DFT results

Q: What does HSE06 give for a Se-for-P substitution in monoclinic CsNaCuP (space group P21/m) (sublattice concentration 1/8)?
A: The computed maximum bandgap in the neighbourhood of the Fermi energy is 1.364 eV and the computed energy of the lowest unoccupied state relative to the highest occupied state is 0.000 eV.

Q: What does LDA give for Ta substituting for Ge in alpha-cristobalite GeO2 (space group P41212) (1 in 8)?
A: The computed maximum bandgap in the neighbourhood of the Fermi energy is 3.387 eV and the computed energy of the lowest unoccupied state relative to the highest occupied state is 0.000 eV.
Experimentally, undoped GeO2 (rutile, P42/mnm) has a band gap of 4.68 eV.

Task: estimate the HSE12s+SOC result for a Mg-for-Cd substitution (site 4 of 6) in rhombohedral Cd6HgSe7 (space group R3m) (sublattice concentration 1/18).
Answer: computed maximum bandgap in the neighbourhood of the Fermi energy 1.016 eV and computed energy of the lowest unoccupied state relative to the highest occupied state 1.016 eV

Task: estimate the SCAN0 result for orthorhombic perovskite potassium niobate.
Answer: computed maximum bandgap in the neighbourhood of the Fermi energy 4.488 eV and computed energy of the lowest unoccupied state relative to the highest occupied state 4.488 eV

Task: estimate the HSE06 result for triclinic Mg4Cd4S2AsTe5 (space group P1) (close dopant pair).
Answer: computed maximum bandgap in the neighbourhood of the Fermi energy 1.730 eV and computed energy of the lowest unoccupied state relative to the highest occupied state 1.730 eV

Task: estimate the HSE06 result for Sc substituting for La in LaZnSbS (space group R-3m) (1 in 8).
Answer: computed maximum bandgap in the neighbourhood of the Fermi energy 0.438 eV and computed energy of the lowest unoccupied state relative to the highest occupied state 0.438 eV

Q: What does HSE06 give for Ga substituting for Pt in 1T-PtS2 (space group P-3m1) (1 in 9)?
A: The computed maximum bandgap in the neighbourhood of the Fermi energy is 1.000 eV and the computed energy of the lowest unoccupied state relative to the highest occupied state is 0.000 eV.
In experiments on undoped PtS2 (P-3m1), the band gap is 0.95 eV.

Q: What does HSE06 give for a Ta-for-vanadium substitution (site 1 of 3) in monoclinic NbV3O10 (space group Pm) (Ta doping level: 8.33%)?
A: The computed maximum bandgap in the neighbourhood of the Fermi energy is 3.274 eV and the computed energy of the lowest unoccupied state relative to the highest occupied state is 3.274 eV.

Task: estimate the SCAN result for cubic K2HfTeO6 (space group Fm-3m).
Answer: computed maximum bandgap in the neighbourhood of the Fermi energy 3.000 eV and computed energy of the lowest unoccupied state relative to the highest occupied state 3.000 eV

Task: estimate the HSE06 result for a Sn-for-Si substitution in β-molybdenum disilicide (Sn doping level: 5.56%).
Answer: computed maximum bandgap in the neighbourhood of the Fermi energy 0.463 eV and computed energy of the lowest unoccupied state relative to the highest occupied state 0.463 eV

Task: estimate the HSE06 result for a C-for-N substitution (6-fold site) in orthorhombic LaTaN2O (space group Pmc21) (sublattice concentration 1/16).
Answer: computed maximum bandgap in the neighbourhood of the Fermi energy 1.249 eV, computed energy of the lowest unoccupied state relative to the highest occupied state 1.249 eV, total spin moment m_s of the cell 1 μB and maximum spin magnetic moment on a single atom 0.383 μB
Experimentally, undoped LaTaN2O (monoclinic perovskite, C2/m) has a band gap of 1.95 eV (powder, UV-vis diffuse reflectance).

Task: estimate the r2SCAN result for a Na-for-K substitution in cubic RbKHgTe (space group F-43m) (sublattice concentration 1/8).
Answer: computed maximum bandgap in the neighbourhood of the Fermi energy 2.067 eV and computed energy of the lowest unoccupied state relative to the highest occupied state 2.067 eV

Task: estimate the GW (G₀W₀@r²SCAN) result for orthorhombic Rb2GeAs2 (space group Ibam).
Answer: computed maximum bandgap in the neighbourhood of the Fermi energy 1.810 eV and computed energy of the lowest unoccupied state relative to the highest occupied state 1.810 eV

Q: What does HSE06 give for rhombohedral Al6BP7 (space group R3m)?
A: The computed maximum bandgap in the neighbourhood of the Fermi energy is 1.863 eV and the computed energy of the lowest unoccupied state relative to the highest occupied state is 1.863 eV.

Task: estimate the HSE06 result for a neutral Sc-on-Mn antisite in orthorhombic ScMnAlS4 (space group Imma) (supercell of 28 atoms) (remark: doubtful: the moment doesn't fit the electron count, so bands are partly filled on this k-mesh).
Answer: computed maximum bandgap in the neighbourhood of the Fermi energy 0.801 eV, computed energy of the lowest unoccupied state relative to the highest occupied state 0.000 eV, total spin moment m_s of the cell 4.75 μB and maximum spin magnetic moment on a single atom 4.520 μB

Task: estimate the HSE06 result for a neutral O self-interstitial in rhombohedral InAlO2 (space group R-3m) (supercell of 28 atoms).
Answer: computed maximum bandgap in the neighbourhood of the Fermi energy 1.463 eV and computed energy of the lowest unoccupied state relative to the highest occupied state 1.463 eV